Q: What does PBE+D3(BJ) give for rocksalt cadmium(II) telluride?
A: The cell volume per atom is 27.4 Å³ per atom.
Measurements on CdTe (F-43m) find a volume of 34.01 Å³/atom (diffraction).

Task: estimate the EAM (force field) result for TiW2AlCo8 (P3m1).
Answer: bulk modulus B<sub>0</sub> 179 GPa

Q: What does HSE06@PBE give for ordered Mg<sub>0.5</sub>Zn<sub>0.5</sub>O (Fd-3m)?
A: The calculated energy band gap is 4.59 eV.
Experimentally, Mg0.5Zn0.5O (alloy) has a band gap of 4.5 eV (film, metastable solid solution).

Task: estimate the DFT (PBE) result for TiNbN<sub>2</sub> (P4/mmm) (+1% uniaxial strain along [110], other dimensions held).
Answer: N(E) within ~0.2 eV of E<sub>F</sub> 0.460 states/eV per atom, average electron speed at the Fermi level 7.951 10⁵ m/s, strain energy per atom 1.750 meV atom⁻¹ and longitudinal stress in uniaxial tension (+) or compression (−) 6.101 GPa

Q: What does DFT-LDA give for Si<sub>2</sub>CGe (I-42d) (+1% biaxial strain in the (001) plane)?
A: The hole effective mass m<sub>h</sub>* harmonically averaged over directions is 0.640 mₑ, the strain energy per atom is 2.225 meV atom⁻¹ and the average in-plane stress (σ<sub>xx</sub> + σ<sub>yy</sub>)/2 (tensile > 0) is 2.436 GPa.

Q: What does LDA+U give for CdSnO<sub>2</sub> (P4mm)?
A: The hole effective mass m<sub>h</sub>* harmonically averaged over directions is 0.735 mₑ.

Q: What does PET-OMat-S+D3(BJ) (machine-learned potential) give for In<sub>3</sub>GaAl<sub>2</sub>P<sub>6</sub> (P3m1)?
A: The lowest zone-centre optic mode frequency (negative when imaginary) is 37.54 cm-1.

Task: estimate the PET-MAD-S 1.6+D3(BJ) (machine-learned potential) result for ordered WSe<sub>1.25</sub>Te<sub>0.75</sub> (P3m1).
Answer: cell volume per atom 22.4 Å³ per atom

Task: estimate the MACE-MPA-0 (machine-learned potential) result for ZnAl2GeO6 (P-6m2).
Answer: cell volume per atom 11.0 Å³ per atom

Task: estimate the DFT (PBEsol) result for an isolated sheet of platinum disulphide (on the lattice of PtSe2).
Answer: ionisation energy 6.22 eV

Task: estimate the DFT-LDA result for Ag<sub>7</sub>In<sub>3</sub> (P3m1) (-1.5% biaxial strain in the (0001) plane) (remark: doubtful).
Answer: strain energy per atom 4.824 meV atom⁻¹

Q: What does revPBE+D3(BJ) give for Ge<sub>2</sub>Si<sub>5</sub>C<sub>5</sub> (Cm) (at 4 GPa) (remark: doubtful: the cells may differ in a second way, such as a distortion that only some of them made, so their differences needn't come from the stated change)?
A: The N(E) within ~0.4 eV of E<sub>F</sub> is 0.257 states/eV per atom.

Q: What does DFT-LDA give for NbMoS<sub>4</sub> (P2/m)?
A: The cell volume per atom is 17.6 Å³ per atom.

Q: What does HSE06 hybrid DFT give for AlIn3N4 (Cm) (-0.75% biaxial strain in the (010) plane)?
A: The calculated energy band gap is 1.52 eV.

Q: What does PET-OMat-S (machine-learned potential) give for Fe<sub>3</sub>Co<sub>2</sub> (C2/m) (+1% biaxial strain in the (010) plane)?
A: The cell volume per atom is 11.6 Å³ per atom.

Task: estimate the r2SCAN+rVV10 result for WZr2SnSe8 (Pm) (at 4 GPa).
Answer: calculated energy band gap 0.00 eV

Task: estimate the HSE06@PBE result for zinc-blende CdS (F-43m) (at 2 GPa).
Answer: calculated energy band gap 2.10 eV
In experiments on CdS (zincblende, F-43m) at ambient pressure, the band gap is 2.4 eV (300 K, direct).

Task: estimate the PBE+U result for K<sub>3</sub>MgMn<sub>2</sub>F<sub>9</sub> (P4/mmm).
Answer: lattice parameter a 4.201 Å and lattice parameter c 12.57 Å

Q: What does PET-OMAD-S (machine-learned potential) give for CuScS<sub>2</sub> (I-42d)?
A: The cell volume per atom is 20.2 Å³ per atom.
Experiment gives CuScS2 (P3m1) a volume of 18.40 Å³/atom (diffraction).

Task: estimate the rev-vdW-DF2 result for TaSi<sub>3</sub>C<sub>4</sub> (Pm) (at 3 GPa).
Answer: cell volume per atom 11.8 Å³ per atom

Task: estimate the DFT (PBE) result for Fe<sub>3</sub>NiAs<sub>2</sub> (Pmc2<sub>1</sub>).
Answer: formation energy -0.07 eV per atom

Task: estimate the MACE-MPA-0 (machine-learned potential) result for MgNbC2 (P4/mmm).
Answer: bulk modulus B<sub>0</sub> 208 GPa

Task: estimate the r2SCAN meta-GGA result for B2 YZn (Pm-3m).
Answer: cell volume per atom 22.6 Å³ per atom
Measurements on it find a volume of 22.56 Å³/atom (diffraction).

Q: What does vdW-DF2 give for CuSbI<sub>4</sub> (P2/m) (remark: without LO-TO splitting)?
A: The highest Γ-point phonon frequency is 150 cm-1.

Task: estimate the HSE06 hybrid DFT result for Se<sub>5</sub>S (C2).
Answer: calculated direct gap E<sub>g</sub>,dir 1.448 eV

Q: What does PET-OMat-S (machine-learned potential) give for ordered Ge<sub>0.8</sub>Si<sub>0.2</sub> (R-3m)?
A: The cell volume per atom is 23.1 Å³ per atom.

Q: What does r2SCAN+D4 give for LiCaGa (P-6m2) (-2.4% biaxial strain in the (0001) plane, other dimensions held)?
A: The calculated energy band gap is 0.00 eV.

Task: estimate the DFT (PBE) result for Cu<sub>2</sub>HgSiO<sub>4</sub> (P-3m1).
Answer: volumetric mass density 6.894 g cm⁻³, mean distance to the closest neighbouring atom 1.922 Å, lattice parameter a 3.081 Å, lattice parameter c 12.30 Å and mean bond length between the Hg site and its 6 nearest neighbours 2.337 Å

Task: estimate the optB88-vdW result for CsFe<sub>2</sub>SiAs (I4mm) (spins alternating (100) planes).
Answer: net magnetization 0.00 μ_B/atom

Q: What does AM05 give for delta-tungsten mononitride (-1.5% biaxial strain in the (0001) plane)?
A: The N(E) within ~0.2 eV of E<sub>F</sub> is 0.489 states/eV per atom, the average electron speed at the Fermi level is 7.446 10⁵ m/s, the strain energy per atom is 9.975 meV atom⁻¹ and the average in-plane stress (σ<sub>xx</sub> + σ<sub>yy</sub>)/2 (tensile > 0) is -10.39 GPa.

Task: estimate the HSE06 hybrid DFT result for AlB<sub>5</sub>N<sub>6</sub> (P-62m) (+4.5% biaxial strain in the (0001) plane).
Answer: calculated energy band gap 4.29 eV

Task: estimate the DFT (PBE) result for InGa2BP4 (P3m1) (P3m1 order with 10% unlike pairs).
Answer: cell volume per atom 19.8 Å³ per atom